Calculated properties

SiO2 in P6222 by HSE06 hybrid DFT => computed minimum direct band gap 7.707 eV [experiment: SiO2 (P42/mnm): optical gap 8.75 eV (single crystal, 290 K, optical absorption threshold)]
GaZnInO4 in R3m, No. 160, same cell size and shape as GaCdInO4 by DFT (PBEsol) => computed minimum direct band gap 0.796 eV [experiment: unstrained GaZnInO4 (R-3m): band gap 3.5 eV (single crystal)]
ordered GeS0.5Te0.5 in Pm, No. 6 by HSE06 hybrid DFT (remark: doubtful: the step to a band edge, which was taken from another method's bands, may not hold here) => computed minimum direct band gap 0.386 eV
NaInF4 in R-3m, No. 166 by HSE06@PBE => computed minimum direct band gap 6.976 eV